r2SCAN predicts that rhombohedral aluminum oxide (Al₂O₃) in R3̄m has an atomic volume of 10.8 A^3/atom. When Al2O3 (R-3c) is measured, the volume is 8.48 Å³/atom (diffraction).

r2SCAN+rVV10 predicts that cubic B2 H8 Hg3 Te2 in I2₁3 has an atomic volume of 15.6 A^3/atom.

r2SCAN gives Pd7Pt6Cu19 in Fm-3m an atomic volume of 13.0 A^3/atom.

r2SCAN+rVV10 gives triclinic Mo5 O27 Si6 in P1̄ an atomic volume of 14.8 A^3/atom.